At the HSE06 hybrid DFT level, rutile MnF2 (P42/mnm) shows a theoretical minimum vertical gap between the valence and conduction bands of 4.85 eV, a calculated density of 3.88 g/cm³ and a formation energy with respect to competing phases of -235 meV atom⁻¹. Experiment gives MnF2 (P42/mnm) a band gap of 9.0 eV (rutile) and a density of 3.891 g/cm³ (298 K).

According to r2SCAN+rVV10, monoclinic AlBF$_{4}$S (P2$_{1}$) has a theoretical minimum vertical gap between the valence and conduction bands of 3.19 eV.

At the r2SCAN meta-GGA level, monoclinic MoO$_{6}$RuSc (C2) shows a theoretical minimum vertical gap between the valence and conduction bands of 0.61 eV.

According to r2SCAN meta-GGA, MgTcO3 (R-3) has a theoretical minimum vertical gap between the valence and conduction bands of 2.18 eV.

According to HSE06 hybrid DFT, VO (P63/mmc) has a theoretical minimum vertical gap between the valence and conduction bands of 3.40 eV and a calculated density of 5.65 g/cm³. Experimentally, VO (Fm-3m) has a density of 5.758 g/cm³.

At the r2SCAN meta-GGA level, rhombohedral InMgN$_{3}$Zr (R3m) shows a theoretical minimum vertical gap between the valence and conduction bands of 1.70 eV.

According to r2SCAN+rVV10, monoclinic AlCuInTe$_{4}$ (P2$_{1}$) has a theoretical minimum vertical gap between the valence and conduction bands of 0.39 eV.

According to HSE06 hybrid DFT, cubic magnesium polonide (F-43m) has a theoretical minimum vertical gap between the valence and conduction bands of 1.83 eV.

At the r2SCAN+rVV10 level, orthorhombic BeHgO$_{2}$ (Pna2$_{1}$) shows a theoretical minimum vertical gap between the valence and conduction bands of 0.89 eV.

According to r2SCAN+U, monoclinic lithium iron(III) pyrophosphate (P2$_{1}$/m) has a theoretical minimum vertical gap between the valence and conduction bands of 3.00 eV. Measurements on LiFeP2O7 (P21) find an optical gap of 2.58 eV (single crystal, absorption edge in optical transmission).

At the r2SCAN meta-GGA level, Ba3Sb2P4 (P21/c) shows a theoretical minimum vertical gap between the valence and conduction bands of 0.73 eV.

At the r2SCAN meta-GGA level, orthorhombic CaHg$_{2}$O$_{3}$ (Cmcm) shows a theoretical minimum vertical gap between the valence and conduction bands of 2.35 eV.